Q: What does GGA-PBEsol give for beta-cristobalite SiO₂ in I4̄2d?
A: The volume is 15.3 Å³ per atom.
When SiO2 (P3221) is measured, the volume is 13.03 Å³/atom (diffraction).

Q: What does GGA-PBEsol give for Pt₂GeSi in P4/mmm (same cell size and shape as Ru₂GeSi)?
A: The resistivity at 300 K is 11.6 μΩ cm.

Q: What does PET-OMAD-S (machine-learned potential) give for CaAuP in F4̄3m?
A: The lowest optical phonon at the zone centre (negative if imaginary) is 97.37 cm⁻¹.

Task: estimate the GGA-PBEsol result for antiperovskite Sr3NSb in Pm-3m (at 2 GPa).
Answer: lattice constant a 5.070 Å, density 5.080 g/cm³, mean distance to the nearest neighbour 2.745 Å, shortest distance from Sr to its first shell of neighbours 2.535 Å, longest distance from Sr to its first shell of neighbours 2.535 Å and change in volume -3.537 %
Experimentally, Sr3NSb (cubic antiperovskite, Pm-3m) at ambient pressure has a = 5.173 Å.

Q: What does GGA-PBEsol give for Sc₂GaN₃ in I4/mmm (-1.5% uniaxial strain parallel to [001])?
A: The mean electron mass is 0.24 electron masses.

Q: What does PW91 give for YScIn₂N₄ in I4̄m2?
A: The calculated band gap is 1.15 eV.

Task: estimate the r2SCAN meta-GGA result for Nb₂Hf₂C₃ in I4/mmm.
Answer: energy of formation -0.77 eV per atom

Q: What does PET-OMAD-S (machine-learned potential) give for pyrite-type OsS2 in Pa-3?
A: The longitudinal speed of sound in a polycrystal is 6.162 km/s, the transverse speed of sound in a polycrystal is 3.618 km/s and the elastic Debye temperature is 488.3 K.